When RuV2O7 (Imma) is calculated with r2SCAN+rVV10, the ΔE_f is -2.0 eV per atom.
We ran DFT (PBEsol) on a (10-10)-oriented TiMo6Mn surface (R-3m) and found that its surface energy per unit area is 3.2 J/m2.
We ran r2SCAN+rVV10 on BeSn2N2 (P21) and found that its crystallographic density D_x is 5.63 g/cc, its signed distance to the hull of all other phases (positive above) is 189 meV atom⁻¹ and its cohesive energy (E_coh) is 4.33 eV per atom.
When Cu7O3 (Pmmm) is calculated with DFT (r2SCAN), the volume is 11 Å^3/atom.
We ran DFT (r2SCAN) on Sr2HfVC2N2 (P63/mmc) and found that its maximum on-site magnetic moment is 0.38 μ_B, its magnetization is 0.00 T, its magnitude of the spin polarisation P at the Fermi energy is 0.00 % and its energy by which FM order is favored over the best competing order is -9 meV per magnetic atom.
When CrTiF8 (P-1) is calculated with r2SCAN+U+rVV10, the computed bandgap energy is 1.4 eV.
When Ti2VCoZnSi (Cmcm) is calculated with DFT (r2SCAN), the crystallographic density D_x is 5.95 g/cc, the signed distance to the hull of all other phases (positive above) is 87 meV atom⁻¹, the cohesive energy (E_coh) is 4.60 eV per atom and the electronic density of states at the Fermi level N(E_F) is 0.55 per eV per atom.
When Cu2AsF (Cmcm) is calculated with r2SCAN+rVV10, the crystallographic density D_x is 6.37 g/cc, the signed distance to the hull of all other phases (positive above) is 287 meV atom⁻¹, the cohesive energy (E_coh) is 3.53 eV per atom and the electronic density of states at the Fermi level N(E_F) is 0.28 per eV per atom.
When CaMnTc2O6 (P42/nmc) is calculated with r2SCAN+U, the crystallographic density D_x is 5.72 g/cc and the signed distance to the hull of all other phases (positive above) is -1 meV atom⁻¹.
When LaSbAs2 (Cm) is calculated with r2SCAN+rVV10, the net magnetic moment μ is 0.0 μ_B/atom.
When CaCoC (P42/mmc) (double counting: fixed, bands: r2scan, kelvin: 600) is calculated with r2SCAN+DMFT at 600 K with a fixed double counting, the percentage of magnetic-ion-derived states at the poorer edge of the DMFT gap E_g, reported as 0 if E_g is zero or set by a wide band is 0.00 %.
When CrNb6O4 (P4/mmm) is calculated with DFT (PBEsol) (remark: the magnetic order is undecided), the maximum on-site magnetic moment is 1.84 μ_B, the magnetization is 0.15 T, the magnitude of the spin polarisation P at the Fermi energy is 21 % and the energy by which FM order is favored over the best competing order is 0.0 meV per magnetic atom.
When PdIn2GeTe5 (P31m) is calculated with r2SCAN+rVV10, the net magnetic moment μ is 0.0 μ_B/atom.
We ran r2SCAN+rVV10 on Sn2GeAs4 (P1) and found that its net magnetic moment μ is 0.0 μ_B/atom.
We ran a learned potential, on a structure that the potential relaxed and DFT didn't on Ti4FeAl (P3m1) and found that its volume after relaxation with a machine-learning interatomic potential instead of DFT is 15.48 Å^3/atom, its MLFF formation energy E_form of the MLFF-optimised structure without DFT re-optimisation is -0.099 eV per atom and its machine-learned force field energy above the hull of competing phases (MLFF-optimised geometry, not optimised by DFT) is 183 meV atom⁻¹.
When Ca4Ni3CoSi8O24 (P2) is calculated with r2SCAN+U, the net magnetic moment μ is 0.0 μ_B/atom.
When K4Sr4PtTi3Ru4O24 (P-43m) is calculated with DFT (r2SCAN), the computed bandgap energy is 0.0 eV.
When LaMgCo2 (Pmma) (double counting: fixed, bands: pbesol, kelvin: 600) is calculated with PBEsol+DMFT at 600 K with a fixed double counting, the percentage of magnetic-ion-derived states at the poorer edge of the DMFT gap E_g, reported as 0 if E_g is zero or set by a wide band is 0.00 %.
When Mn2AlSn3Si3 (I4/mmm) is calculated with DFT (r2SCAN), the ΔE_f is -0.1 eV per atom.
We ran DFT (r2SCAN) on Cs3SiH3I2 (P3m1) and found that its G-modulus is 6 GPa and its elastic modulus (E) is 15 GPa.
We ran hybrid DFT (HSE06) on zirconium silicate (I41/amd) and found that its computed bandgap energy is 6.5 eV. Measurements on ZrSiO4 (I41/amd) find a band gap of 6.5 eV (body-centred tetragonal, approximate).
We ran r2SCANh on V(AsO3)(O2) (Cc) and found that its volume is 16 Å^3/atom. When V(AsO3)(O2) (P21/c) is measured, the volume is 11.92 Å³/atom (298 K, diffraction).
We ran r2SCAN+rVV10 on a (100)-oriented Sc3Co4Pd2In2Sn surface (Immm) and found that its work function is 4.1 eV.
When a (001)-oriented Cs10MoAs14O2S2I2 surface (P1) is calculated with DFT (r2SCAN), the surface energy per unit area is 0.1 J/m2.
When the (11-21) surface of ZrTi3Cr2Mn6 (P3m1) is calculated with DFT (r2SCAN), the surface energy per unit area is 2.0 J/m2.
When CoPd5Pb2Bi2Se4 (C2) is calculated with DFT (PBEsol), the G-modulus is 13 GPa and the elastic modulus (E) is 36 GPa.
We ran r2SCAN+U on Sr8YV3O16 (P4/m) and found that its maximum on-site magnetic moment is 0.77 μ_B, its magnetization is 0.00 T and its energy by which FM order is favored over the best competing order is -62 meV per magnetic atom.
We ran DFT (r2SCAN) on a (110)-oriented FeNi7 surface (Fm-3m) and found that its surface energy per unit area is 2.6 J/m2.
We ran HSE06 fit to orders on Fe3RhO6 (Ia-3) (transition: Néel) and found that its Weiss temperature θ from exchange constants fitted to HSE06 spin-configuration energies is -526 K.
We ran DFT (r2SCAN) on Li4O3 (R3m) and found that its crystallographic density D_x is 2.20 g/cc, its signed distance to the hull of all other phases (positive above) is 22 meV atom⁻¹, its cohesive energy (E_coh) is 3.82 eV per atom and its electronic density of states at the Fermi level N(E_F) is 0.08 per eV per atom.
When GeRuO4 (P21/m) is calculated with DFT (r2SCAN), the ΔE_f is -1.5 eV per atom.
We ran DFT (r2SCAN) on Zr2O2Te (I4/mmm) and found that its volume is 16 Å^3/atom.